First-principles data

At the HSE06 hybrid DFT level, MgBaOSe (Pm, no. 6) shows a calculated VBM–CBM gap of 2.85 eV.
According to MACE-MPA-0 (machine-learned potential), Zn4Bi2S (P4/mmm) has a mean atomic volume of 25.5 Å³/atom.
According to DFT (PBEsol), niobium pentoxide (Nb₂O₅) (Pmmn, no. 59) has a D_calc of 4.547 g/cm3, a mean nearest-neighbour distance of 1.862 Å, a unit-cell edge length a of 3.817 Å, a cell length b of 12.90 Å, a length of lattice vector c of 3.943 Å and an average distance from the Nb site to its 5 nearest neighbors of 1.962 Å. When Nb2O5 (phase not stated) is measured, the density is 4.55 g/cm³.
At the DFT (PBE) level, ordered W₀.₅Mo₀.₅N (P3m1, no. 156) (+1.5% biaxial strain in the (11-20) plane) shows a unit-cell edge length a of 2.958 Å, a length of lattice vector c of 6.451 Å, a D_calc of 10.64 g/cm3, a mean nearest-neighbour distance of 2.020 Å, a minimum first-shell distance around W of 2.008 Å and a d_max from W to its first coordination shell of 2.091 Å.
At the PET-OMat-S (machine-learned potential) level, Hf2Nb3 (Fmmm) (+0.75% biaxial strain in the (100) plane) shows a mean atomic volume of 19.8 Å³/atom.
According to CHGNet 0.3.0 (machine-learned potential), rutile-type nickel fluoride (+3% biaxial strain in the (001) plane) has an E_strain of 5.988 meV per atom and an avg. in-plane stress (+ = tension) of 2.822 GPa.
At the DFT-LDA level, TaBiPb₂O₆ (P4/mmm, no. 123) shows a ΔH_f of -1.80 eV/atom.
At the GFN1-xTB (tight binding) level, ordered InP₀.₅As₀.₅ (P4̄m2, no. 115) shows a lowest zone-center optical phonon frequency (negative if imaginary) of 33.29 1/cm.
At the DFT (PBEsol) level, BaPb3Al2Ta2O12 (I4mm) (remark: doubtful) shows a hole effective mass (harmonic mean over directions) of 0.899 mₑ.
At the DFT (PBEsol) level, GeSi4 (R3m) (+1.5% biaxial strain in the (0001) plane) shows a conduction-band effective mass of 0.27 mₑ.
At the HSE06 hybrid DFT level, ordered CdSe₀.₃₇₅Te₀.₆₂₅ (Pm, no. 6) (Pm order with 54% unlike pairs) shows a calculated VBM–CBM gap of 1.23 eV.
At the rigid-ion Morse (force field) level, MgZnO2 (P-6m2) shows a mean atomic volume of 11.0 Å³/atom.
According to PBE+U, erbium cobaltite (ErCoO₃) (Pnma, no. 62) has a mean atomic volume of 10.3 Å³/atom. In the lab, it shows a volume of 10.20 Å³/atom (diffraction).
According to PBEsol+D3(BJ), ordered CdTe₀.₅Se₀.₅ (P4̄m2, no. 115) (-4.5% biaxial strain in the (001) plane, other dimensions held) (remark: without LO-TO splitting) has a highest optical phonon frequency at Γ of 223 1/cm.
At the PET-MAD-S 1.6 (machine-learned potential) level, wurtzite silicon carbide (started as wurtzite) shows a relative energy vs. the Cm polymorph of -284.7 meV per atom.
According to DFT (PBE), ordered GaP₀.₆As₀.₄ (R3m, no. 160) (-1.2% biaxial strain in the (0001) plane) has a conduction-band effective mass of 0.07 mₑ.
At the PET-MAD-S 1.6 (machine-learned potential) level, ordered W₀.₅Mo₀.₅O₃ (P2₁/m, no. 11) (+1% biaxial strain in the (001) plane) shows an E_strain of 2.029 meV per atom and an avg. in-plane stress (+ = tension) of 2.320 GPa.
At the DFT (PBE) level, GaSc₂N₃ (P3̄m1, no. 164) shows a mean atomic volume of 11.0 Å³/atom.
According to DFT (PBEsol), CsCl-type NiAl (+4.5% biaxial strain in the (111) plane) has a mean atomic volume of 12.6 Å³/atom. In experiments on unstrained NiAl (Pm-3m), the volume is 11.96 Å³/atom (diffraction).
At the vdW-DF-cx level, Co₂RhIr (P3m1, no. 156) shows a Fermi velocity averaged over the Fermi surface of 3.506 10⁵ m/s, a spin polarisation in the vicinity of the Fermi level of 3.88 % and a maximum atom-resolved spin moment of 1.639 Bohr magnetons.
According to PBE+D3(BJ), ScGaO₃ (P3m1, no. 156) has a mean atomic volume of 11.9 Å³/atom.
At the DFT-LDA level, CsCl-type ZnAu shows a density of electronic states g(E) within roughly 0.2 eV on either side of the Fermi level of 0.228 states/eV per atom, a Fermi velocity averaged over the Fermi surface of 14.91 10⁵ m/s, a modulus of rigidity (Hill average) of 23.69 GPa, a Hill-averaged Young's modulus of 67.71 GPa, a single-crystal elastic constant C11 of 164.0 GPa and a single-crystal elastic constant C12 of 155.7 GPa. When it is measured, the C11 is 147.4 GPa (single crystal, experiment) and the C12 is 126.3 GPa (single crystal, ultrasonic pulse echo).
According to PBE+D4, In₂BAlN₄ (I4̄, no. 82) (+2% biaxial strain in the (001) plane, other dimensions held) has an E_strain of 11.79 meV per atom and an avg. in-plane stress (+ = tension) of 8.162 GPa.
At the SevenNet-0 (machine-learned potential) level, Ru₂Pb₃O₇ (I4/mmm, no. 139) shows a mean atomic volume of 13.9 Å³/atom.
At the DFT (PBE) level, MnFeNi6 (P4/mmm) shows a mean atomic volume of 11.3 Å³/atom.
According to HSE06@PBE, Ta₂AgLiO₆ (R3, no. 146) (-0.5% biaxial strain in the (0001) plane) has a calculated VBM–CBM gap of 4.15 eV.
According to r2SCAN meta-GGA, Ti₆CN₅ (C2/m, no. 12) (+0.75% biaxial strain in the (100) plane) has a d_max from N to its first coordination shell of 2.188 Å and an ε_zz (z normal to the (100) plane) of -0.439 %.
According to SevenNet-0 (machine-learned potential), InGaNAs (P3m1) has a lowest zone-center optical phonon frequency (negative if imaginary) of 61.16 1/cm.
According to r2SCAN+rVV10, Co3Ni2 (C2/m) (remark: doubtful: it includes the strain energy of another functional's geometry) has a ΔH_f of -0.01 eV/atom.
According to PET-OMat-S (machine-learned potential), indium phosphide (InP) (+2% biaxial strain in the (001) plane, other dimensions held) (remark: without LO-TO splitting) has a highest optical phonon frequency at Γ of 269 1/cm. Experiment gives unstrained InP (zinc blende (B3), F-43m) a highest zone-centre phonon of 306.9 cm⁻¹ (confocal micro-Raman).
At the GLLB-SC level, zinc-blende cadmium sulfide (F4̄3m, no. 216) shows a conduction-band effective mass of 0.17 mₑ. Experiment gives CdS (hexagonal, P63mc) an electron mass of 0.21 m_e.
According to DFT (PBE), PtFeLaGe₂ (I4̄m2, no. 119) (+3% biaxial strain in the (001) plane, other dimensions held) has a density of electronic states g(E) within roughly 0.2 eV on either side of the Fermi level of 0.816 states/eV per atom, a spin polarisation in the vicinity of the Fermi level of -37.66 %, a maximum atom-resolved spin moment of 2.349 Bohr magnetons, an E_strain of 21.52 meV per atom and an avg. in-plane stress (+ = tension) of 5.851 GPa.